Computed values

Zr3Ta3In2 (space group I4mm, #107) by r2SCAN+SOC -> mean atomic volume 20.6 Å^3/atom
CeNiAlGa3 (space group Cmcm, #63) by MACE-MPA-0 (machine-learned potential) -> lowest optical phonon frequency at Γ (imaginary shown as negative) 77.30 cm-1
ZrSnSi2O8 (space group I-4, #82), -3% isotropic strain within the (001) plane by LDA (remark: doubtful) -> harmonic average of the effective mass of holes over crystal directions 1.630 m0
Rb2TeO2F4 (space group I4/m), -2.25% uniaxial strain along [100], other dimensions held by r²SCAN -> median ħω of optical transitions 12.88 eV
Cs2SrTe2O8 (space group R-3m) by MS0 -> effective mass of electrons 0.52 m0
Mn4CoIr7 (space group C2), on the lattice of Ru4CoIr7 by r²SCAN -> calculated bandgap energy 0.00 eV
SrAuNi4 (space group P-6m2) by r²SCAN -> calculated bandgap energy 0.00 eV
InAlW2O8 (space group P-3m1, #164) by r²SCAN -> median ħω of optical transitions 7.610 eV
Sr2AuZn3 (space group Imm2, #44) by WC -> mean atomic volume 23.9 Å^3/atom
S (space group I4/mmm, #139), at p = 3 GPa by rVV10 -> lowest optical phonon frequency at Γ (imaginary shown as negative) 190.3 cm-1
Li3VO4 (space group P2/c) by HSE -> effective mass of electrons 3.04 m0
AgCuIn (space group I4/mmm, #139) by GGA-PBEsol (remark: without LO-TO splitting) -> maximum zone-center phonon frequency (no LO-TO splitting) 180 cm-1
NbMo2Pt2Ga6 (space group Cm, #8), lattice parameters set to NbMo2Pt2Al6 values by GGA-PBEsol -> D(E) averaged from about 0.4 eV below to about 0.4 eV above EF 0.611 states/eV per atom
CrRh4CoAl2 (space group P4/mmm) by r²SCAN -> D(E) averaged from about 0.2 eV below to about 0.2 eV above EF 0.494 states/eV per atom, spin polarisation near the Fermi level 46.44 %, largest atomic spin magnetic moment 2.491 Bohr magnetons
CaPt2ZnGe (space group P4/nmm, #129) by PET-OMat-S (machine-learned potential) (remark: without LO-TO splitting) -> maximum zone-center phonon frequency (no LO-TO splitting) 250 cm-1
Fe2NiPb (space group P4/mmm, #123) by LAK -> magnetic moment 1.56 μB per atom
Mg2Cd3S3Se2 (space group R3m) by HSE -> calculated lowest direct bandgap 1.954 eV
MnHg3Se4 (space group P-43m, #215), +1% isotropic strain within the (111) plane by LDA -> energy difference ΔE with respect to the unstrained lattice 1.301 meV per atom, ⟨σ∥⟩ (tension positive) 0.845 GPa
MnPtCo4 (space group Cmmm, #65) by PET-OMat-S (machine-learned potential) -> mean atomic volume 12.1 Å^3/atom
Ti6Tl2O (space group Fm-3m) by HSE -> calculated lowest direct bandgap 0.446 eV
GaAl2P3 (space group P3m1, #156), +0.8% uniaxial strain parallel to [0001] by r²SCAN -> calculated lowest direct bandgap 2.551 eV
ZrMn2Pd9 (space group P4/mmm, #123), +2.4% uniaxial strain parallel to [100] by AM05 -> magnetic moment 0.70 μB per atom
chalcopyrite AgAlSe2 by GW (G0W0@HSE06) -> calculated bandgap energy 2.61 eV; vs lab value: band gap = 2.55 eV
ScNbN2 (space group P3m1, #156) by revTPSS (remark: doubtful: it includes the strain energy of another functional's geometry) -> formation energy -1.45 eV atom⁻¹